| Compound | Space group | lab value | Functional | Remark | Result |
|---|---|---|---|---|---|
| NaYSTe | No. 65 | - | MACE-MPA-0 (machine-learned potential) | - | shear modulus (Hill average) 27.91 GPa; Young's modulus (Hill average) 69.65 GPa; highest zone-centre vibration of the computed cell 264.9 cm⁻¹; Poisson's ratio (Hill average) 0.248; longitudinal speed of sound in a polycrystal 4.444 km/s; transverse speed of sound in a polycrystal 2.573 km/s |
| TiNa3F7 | No. 160 | - | PBEsol | - | shear modulus (Hill average) 10.23 GPa; Young's modulus (Hill average) 28.26 GPa; elastic constant C11 43.65 GPa; elastic constant C12 32.84 GPa; elastic constant C13 32.30 GPa; elastic constant C33 88.55 GPa |
| Al3RhS6 | No. 148 | - | PET-OMat-S (machine-learned potential) | - | shear modulus (Hill average) 51.26 GPa; Young's modulus (Hill average) 128.0 GPa; elastic constant C11 165.7 GPa; elastic constant C12 49.52 GPa; elastic constant C13 50.33 GPa; elastic constant C33 135.2 GPa |
| Ga2AlBSb4 | P3m1 | - | PET-OMat-S (machine-learned potential) | - | shear modulus (Hill average) 30.05 GPa; Young's modulus (Hill average) 75.56 GPa; elastic constant C11 90.23 GPa; elastic constant C12 33.04 GPa; elastic constant C13 25.90 GPa; elastic constant C33 118.1 GPa |
| AgLuSrSe3 | No. 63 | - | MACE-MPA-0 (machine-learned potential) | - | shear modulus (Hill average) 21.81 GPa; Young's modulus (Hill average) 56.18 GPa; Poisson's ratio (Hill average) 0.288; longitudinal speed of sound in a polycrystal 3.316 km/s; transverse speed of sound in a polycrystal 1.810 km/s; elastic Debye temperature 204.8 K |
| Ca3Mg4Ag2La3 | Imm2 | - | PET-OMAD-S (machine-learned potential) | - | shear modulus (Hill average) 17.40 GPa; Young's modulus (Hill average) 44.81 GPa; highest zone-centre vibration of the computed cell 220.2 cm⁻¹; energy of mixing from CaMg2La and CaAg2La in the Fm-3m structure 14.45 meV/atom; Poisson's ratio (Hill average) 0.287; longitudinal speed of sound in a polycrystal 3.757 km/s |
| HgCaBr2 | No. 166 | - | PET-OMat-S (machine-learned potential) | - | shear modulus (Hill average) 2.78 GPa; Young's modulus (Hill average) 6.99 GPa; elastic constant C11 20.38 GPa; elastic constant C12 4.68 GPa; elastic constant C13 1.16 GPa; elastic constant C33 3.56 GPa |
| Al2Ni3PdZr2 | No. 156 | - | MACE-MPA-0 (machine-learned potential) | - | shear modulus (Hill average) 64.08 GPa; Young's modulus (Hill average) 167.8 GPa; elastic constant C11 231.8 GPa; elastic constant C12 108.5 GPa; elastic constant C13 98.08 GPa; elastic constant C33 249.5 GPa |
| Al3GaTi2 | No. 166 | - | PBEsol | - | shear modulus (Hill average) 96.41 GPa; Young's modulus (Hill average) 227.6 GPa; elastic constant C11 246.9 GPa; elastic constant C12 52.06 GPa; elastic constant C13 55.53 GPa; elastic constant C33 248.0 GPa |
| CuGaTeS | Cc | - | PET-MAD-S 1.6 (machine-learned potential) | - | shear modulus (Hill average) 29.48 GPa; Young's modulus (Hill average) 76.63 GPa; highest zone-centre vibration of the computed cell 311.6 cm⁻¹; energy of mixing from CuGaS2 and CuGaTe2 in the I-42d structure 37.13 meV/atom; Poisson's ratio (Hill average) 0.299; longitudinal speed of sound in a polycrystal 4.381 km/s |
| Al5As3Sb2 | No. 119 | - | PET-OMAD-S+D3(BJ) (machine-learned potential) | - | shear modulus (Hill average) 31.33 GPa; Young's modulus (Hill average) 80.78 GPa; elastic constant C11 110.2 GPa; elastic constant C12 29.98 GPa; elastic constant C13 51.00 GPa; elastic constant C33 90.55 GPa |
| InAgAu4 | No. 12 | - | MACE-MPA-0 (machine-learned potential) | - | shear modulus (Hill average) 16.66 GPa; Young's modulus (Hill average) 47.47 GPa; Poisson's ratio (Hill average) 0.425; longitudinal speed of sound in a polycrystal 2.919 km/s; transverse speed of sound in a polycrystal 1.054 km/s; elastic Debye temperature 134.4 K |
| thortveitite (Sc2Si2O7) | - | Young's modulus 229 GPa (beta (type C), ceramic, 300 K, nanoindentation) | PET-OMAD-S (machine-learned potential) | - | shear modulus (Hill average) 69.77 GPa; Young's modulus (Hill average) 183.3 GPa; highest zone-centre vibration of the computed cell 1128 cm⁻¹; Poisson's ratio (Hill average) 0.314; longitudinal speed of sound in a polycrystal 8.705 km/s; transverse speed of sound in a polycrystal 4.534 km/s |
| NaAg2BiBr6 | R3 | - | PBEsol | - | shear modulus (Hill average) 5.77 GPa; Young's modulus (Hill average) 16.21 GPa; elastic constant C11 35.78 GPa; elastic constant C12 24.92 GPa; elastic constant C13 24.38 GPa; elastic constant C33 35.33 GPa |
| SrNa2S2 | No. 164 | - | PET-MAD-S 1.6 (machine-learned potential) | - | shear modulus (Hill average) 24.93 GPa; Young's modulus (Hill average) 62.01 GPa; elastic constant C11 75.38 GPa; elastic constant C12 25.21 GPa; elastic constant C13 25.30 GPa; elastic constant C33 61.87 GPa |
| SnHf3O8 | No. 215 | - | PET-OMAD-S (machine-learned potential) | - | shear modulus (Hill average) 25.30 GPa; Young's modulus (Hill average) 73.11 GPa; elastic constant C11 255.3 GPa; elastic constant C12 204.3 GPa; elastic constant C44 25.19 GPa; Poisson's ratio (Hill average) 0.445 |
| CaNi2PdZn2 | P-3m1 | - | MACE-MPA-0 (machine-learned potential) | - | shear modulus (Hill average) 33.22 GPa; Young's modulus (Hill average) 85.26 GPa; elastic constant C11 152.6 GPa; elastic constant C12 70.65 GPa; elastic constant C13 42.58 GPa; elastic constant C33 59.32 GPa |
| TaNaK2O8 | No. 121 | - | MACE-MPA-0+D3(BJ) (machine-learned potential) | doubtful: it relaxed to a cell whose proportions differ from the given one's by over 8% | shear modulus (Hill average) 8.74 GPa; Young's modulus (Hill average) 24.37 GPa; elastic constant C11 81.98 GPa; elastic constant C12 31.57 GPa; elastic constant C13 26.82 GPa; elastic constant C33 37.80 GPa |
| ZnAgPtPd | No. 139 | - | SevenNet-0 (machine-learned potential) | - | shear modulus (Hill average) 37.71 GPa; Young's modulus (Hill average) 104.7 GPa; elastic constant C11 190.8 GPa; elastic constant C12 123.2 GPa; elastic constant C13 147.7 GPa; elastic constant C33 184.1 GPa |
| Ru3Si2 | No. 164 | - | PET-OMAD-S (machine-learned potential) | - | shear modulus (Hill average) 68.30 GPa; Young's modulus (Hill average) 185.5 GPa; elastic constant C11 337.0 GPa; elastic constant C12 186.1 GPa; elastic constant C13 153.2 GPa; elastic constant C33 311.4 GPa |
| CaSrS6 | No. 81 | - | PET-OMAD-S (machine-learned potential) | - | shear modulus (Hill average) 26.71 GPa; Young's modulus (Hill average) 67.68 GPa; highest zone-centre vibration of the computed cell 459.5 cm⁻¹; energy of mixing from SrS3 and CaS3 in the P-421m structure 1.678 meV/atom; Poisson's ratio (Hill average) 0.267; longitudinal speed of sound in a polycrystal 5.067 km/s |
| InGa3Te10 | Cm | - | rVV10 | - | shear modulus (Hill average) 10.84 GPa; Young's modulus (Hill average) 27.86 GPa; highest zone-centre vibration of the computed cell 224.2 cm⁻¹; energy of mixing from In2Te5 and Ga2Te5 in the Cc structure 4.508 meV/atom; Poisson's ratio (Hill average) 0.285 |
| Al4CuIr3 | No. 123 | - | PET-OMAD-S (machine-learned potential) | - | shear modulus (Hill average) 83.53 GPa; Young's modulus (Hill average) 219.9 GPa; elastic constant C11 335.1 GPa; elastic constant C12 97.11 GPa; elastic constant C13 163.1 GPa; elastic constant C33 278.4 GPa |
| Sn2Ga4PtPdCa2 | No. 38 | - | PET-OMat-S (machine-learned potential) | - | shear modulus (Hill average) 22.51 GPa; Young's modulus (Hill average) 60.46 GPa; highest zone-centre vibration of the computed cell 207.6 cm⁻¹; energy of mixing from CaPdGa2Sn and CaPtGa2Sn in the I4mm structure -0.088 meV/atom; Poisson's ratio (Hill average) 0.343; longitudinal speed of sound in a polycrystal 3.722 km/s |
| CaSr2SbBr2Cl | No. 123 | - | PET-OMAD-S (machine-learned potential) | - | shear modulus (Hill average) 18.26 GPa; Young's modulus (Hill average) 45.79 GPa; elastic constant C11 71.61 GPa; elastic constant C12 9.55 GPa; elastic constant C13 9.17 GPa; elastic constant C33 80.68 GPa |
| La2CF2 | No. 164 | - | PET-MAD-S 1.6 (machine-learned potential) | - | shear modulus (Hill average) 43.64 GPa; Young's modulus (Hill average) 113.2 GPa; elastic constant C11 147.4 GPa; elastic constant C12 77.39 GPa; elastic constant C13 58.15 GPa; elastic constant C33 157.7 GPa |
| Tl2LaAcSe4 | No. 10 | - | MACE-MPA-0 (machine-learned potential) | - | shear modulus (Hill average) 17.70 GPa; Young's modulus (Hill average) 45.17 GPa; Poisson's ratio (Hill average) 0.276; longitudinal speed of sound in a polycrystal 2.938 km/s; transverse speed of sound in a polycrystal 1.634 km/s; elastic Debye temperature 167.0 K |
| Sn3HfS6Se2 | No. 166 | - | PET-MAD-S 1.6 (machine-learned potential) | - | shear modulus (Hill average) 26.09 GPa; Young's modulus (Hill average) 65.20 GPa; elastic constant C11 80.33 GPa; elastic constant C12 26.06 GPa; elastic constant C13 22.12 GPa; elastic constant C33 89.09 GPa |
| WTiZr | No. 74 | - | EAM (force field) | doubtful: it relaxed to a cell whose proportions differ from the given one's by over 8% | shear modulus (Hill average) 66.52 GPa; Young's modulus (Hill average) 174.6 GPa; Poisson's ratio (Hill average) 0.312; longitudinal speed of sound in a polycrystal 5.087 km/s; transverse speed of sound in a polycrystal 2.658 km/s; elastic Debye temperature 331.9 K |
| Sc4InAl2N7 | R3m | - | PET-MAD-S 1.6 (machine-learned potential) | - | shear modulus (Hill average) 143.6 GPa; Young's modulus (Hill average) 351.4 GPa; elastic constant C11 423.0 GPa; elastic constant C12 122.2 GPa; elastic constant C13 89.76 GPa; elastic constant C33 458.2 GPa |
| MgLu2SnO6 | R-3 | - | PBEsol | - | shear modulus (Hill average) 65.71 GPa; Young's modulus (Hill average) 166.5 GPa; elastic constant C11 248.0 GPa; elastic constant C12 107.4 GPa; elastic constant C13 58.34 GPa |
| InGaAlAs3 | P63mc | - | PBEsol | - | shear modulus (Hill average) 33.74 GPa; Young's modulus (Hill average) 86.16 GPa; elastic constant C11 113.0 GPa; elastic constant C12 44.28 GPa; elastic constant C13 32.18 GPa; elastic constant C33 136.0 GPa |